How well do first-principles methods describe Pb3GeO5 (P21)?

Volume: calculated: HSEsol 16.79 Å³/atom; r²SCANh 17.21 Å³/atom; DFT-PBE 18.4 Å³/atom; r²SCAN+rVV10 16.55 Å³/atom; DFT (r2SCAN) 17.24 Å³/atom; hybrid DFT (HSE06) 17.92 Å³/atom; DFT-PBEsol 16.72 Å³/atom | lab: 16.69 Å³/atom (diffraction)